LuCo3B2 (P6/mmm) / AM05 / magnetic moment: 0.0 μB per atom
Na$_2$ZnGe$_2$S$_6$ (Cc) / optB86b-vdW / calculated band gap: 2.2 eV; vs experiment: band gap = 3.25 eV
hcp Tc / r2SCAN / volume: 14 Å³ per atom; vs experiment: volume = 14.30 Å³/atom (diffraction)
β-GaS (P63/mmc) / r2SCAN0 / volume: 22 Å³ per atom; vs experiment: volume = 21.57 Å³/atom (diffraction)
ICl (P2$_1$/c) / PBE (remark: it relaxed far from the starting structure) / volume: 50 Å³ per atom; vs experiment: volume = 35.72 Å³/atom (diffraction)
epsilon-FeSi (P213) / r2SCAN+D4 / lattice constant a: 4.391 Å; vs experiment: a = 4.483 Å (B20)
CaFeSi$_2$O$_6$ (C2/c) / revPBE+D3 / lattice constant a: 9.969 Å / lattice constant b: 8.896 Å / lattice constant c: 5.194 Å / cell angle β: 103.53 degrees; vs experiment: a = 9.843, b = 9.007, c = 5.24 Å (1.4 K, powder neutron diffraction, on the paper's own axes)
Cu2ZnSnSe4 (I-42m) / PBEsol / lattice constant a: 5.661 Å / lattice constant c: 11.305 Å; vs experiment: a = 5.688, c = 11.401 Å (powder XRD)